DFT results

| Formula | Space group | Functional | Remark | Heat of formation [eV/atom] | lab value |
|---|---|---|---|---|---|
| ordered Al₀.₅Ga₀.₅N | Pmc2₁ | DFT (LDA) | doubtful: it includes the strain energy of another functional's geometry | -1.45 | - |
| rock-salt AlSb | - | DFT (LDA) | - | -0.01 | AlSb (F-43m): formation enthalpy -50.4 kJ/mol |
| WCdMg₂Te₆ | Imm2 | DFT-PBEsol | - | -0.05 | - |
| AlGaIn₄N₆ | P3m1 | PET-OMat-S (machine-learned potential) | - | -0.22 | - |